[PBE] β-Si₃N₄, +0.75% (0001) biaxial strain: volume per atom = 11 Å^3/atom; vs lab value: unstrained Si3N4 (P63/m): volume 10.42 Å³/atom (diffraction)